Within LDA, PdZnIn4 (P4/mmm) (remark: without LO-TO splitting) is found to have a top optical phonon of 184 cm-1.

Within HSE06+D3, CS2 (Cmce) (at 1 GPa) (remark: without LO-TO splitting) is found to have a top optical phonon of 1596 cm-1. As measured, CS2 (Cmce) at ambient pressure has a highest zone-centre phonon of 1530 cm⁻¹ (ATR infrared).

LaIrPd (Imma) was studied in PET-MAD-S 1.6 (machine-learned potential) (remark: without LO-TO splitting), where its top optical phonon equals 209 cm-1.

cubic NbRuCo4 (F-43m) was studied in MACE-MPA-0 (machine-learned potential) (remark: without LO-TO splitting), where its top optical phonon equals 276 cm-1.